MACE-MPA-0 (machine-learned potential) predicts that monoclinic ordered Sn0.25Ge0.5Si0.25O2 (C2/m) (ε_[001] = +1%, uniaxial) has a V/N of 10 Å3/atom.
PBEsol gives cubic HfSiO4 (hafnium silicate) (F-43m) (-1.5% equibiaxial strain in (001)) a V/N of 23 Å3/atom. When unstrained HfSiO4 (I41/amd) is measured, the volume is 10.73 Å³/atom (diffraction).
r²SCAN gives trigonal ordered Cd0.8Hg0.2Se (P3m1) a V/N of 29 Å3/atom.
EAM (force field) gives monoclinic CuAl3 (C2/m) (ε_[100] = -1.2%, uniaxial) a V/N of 14 Å3/atom.
r²SCAN predicts that tetragonal KSn2Cl5 (I4/mcm) (under an applied pressure of 2 GPa) has a V/N of 26 Å3/atom.
PET-OMat-S (machine-learned potential) gives trigonal Cr3Nb3C4 (P-3m1) (under an applied pressure of 5 GPa) a V/N of 12 Å3/atom.
PBEsol predicts that VMo2N3 (P-6m2) (+1.6% biaxial strain in the (11-20) plane) has a V/N of 10 Å3/atom.
r²SCAN gives rhombohedral AgNbS3 (R3) (R3 ordering, 75% unlike pairs) a V/N of 21 Å3/atom.
PET-MAD-S 1.6 (machine-learned potential) gives orthorhombic Ta2WCN2 (Amm2) (+0.8% equibiaxial strain in (100)) a V/N of 11 Å3/atom.
PBEsol predicts that Sn2SiGe3 (P3m1) (+0.75% biaxial strain in the (0001) plane) has a V/N of 26 Å3/atom.
r2SCAN+D3(BJ) predicts that tetragonal Na2La2Zr3O10 (I4/mmm) has a V/N of 14 Å3/atom.
SevenNet-0 (machine-learned potential) predicts that HfVO4 (Pc) has a V/N of 12 Å3/atom.
SevenNet-0 (machine-learned potential) predicts that ZrTa2C3 (P21/m) (-0.5% uniaxial strain along [001]) has a V/N of 12 Å3/atom.
LDA gives tetragonal ordered Ga0.5Al0.5P (P-4m2) (under an applied pressure of 3 GPa) a V/N of 19 Å3/atom.
PBEsol gives trigonal ordered Ta1.5Nb1.5CP2 (P-3m1) a V/N of 14 Å3/atom.
PBEsol gives orthorhombic PbAl2ZrO6 (Imm2) (-4.5% equibiaxial strain in (010)) a V/N of 10 Å3/atom.
MACE-MPA-0 (machine-learned potential) gives In2PAs (R3m) (+1.2% biaxial strain in the (11-20) plane) a V/N of 28 Å3/atom.
r2SCAN+D3(BJ) predicts that trigonal ordered MoS0.25Se1.75 (P3m1) has a V/N of 20 Å3/atom.
PBEsol gives tetragonal Cd4Sn3Pb (I-42m) a V/N of 26 Å3/atom.
PBEsol predicts that 3C-SiC (F-43m) has a V/N of 10 Å3/atom. When SiC (F-43m) is measured, the volume is 10.35 Å³/atom (diffraction).
PBE predicts that CoAg2Al2 (R-3m) (spins ferromagnetic) has a V/N of 15 Å3/atom.
PBEsol gives TaNb3Se8 (P2/m) (-0.75% uniaxial strain along [100]) a V/N of 21 Å3/atom.
r²SCAN predicts that hexagonal Nb5N6 (P6_3/mcm) (-1% equibiaxial strain in (11-20)) has a V/N of 11 Å3/atom. Measurements on unstrained Nb5N6 (P63/mcm) find a volume of 11.02 Å³/atom (diffraction).
revPBE predicts that alpha-tin (Fd-3m) has a V/N of 38 Å3/atom. As measured, it has a volume of 34.19 Å³/atom (diffraction).
GFN1-xTB (tight binding) predicts that InP (indium phosphide) (-3% equibiaxial strain in (001)) has a V/N of 26 Å3/atom. Measurements on unstrained InP (F-43m) find a volume of 25.03 Å³/atom (diffraction).
SCAN gives trigonal Cr4MoCAs4 (P3m1) a V/N of 13 Å3/atom.
GFN1-xTB (tight binding) gives trigonal MoSeS (molybdenum sulfide selenide) (P-3m1) (+1.6% equibiaxial strain in (0001)) (remark: doubtful: it relaxed to a cell whose proportions differ from the given one's by over 8%) a V/N of 20 Å3/atom.
PET-OMat-S (machine-learned potential) gives Ga2Al3PAs4 (I-4m2) a V/N of 23 Å3/atom.
PET-OMat-S (machine-learned potential) gives tetragonal Fe3Ni2 (P4/mmm) (+1% equibiaxial strain in (001)) a V/N of 11 Å3/atom.
PBE predicts that TaNb3O8 (Pmmm) (+2% biaxial strain in the (010) plane) has a V/N of 12 Å3/atom.
PET-OMAD-S (machine-learned potential) predicts that Ir3AgCu4Al8 (Cm) (+0.5% biaxial strain in the (100) plane) has a V/N of 15 Å3/atom.
PBE predicts that orthorhombic BaAl2ZrO6 (Imm2) has a V/N of 11 Å3/atom.